1. zinc blende InSb (No. 216): PET-OMat-S (machine-learned potential) V/N 36.5 A^3/atom [measured: volume 33.98 Å³/atom (diffraction)]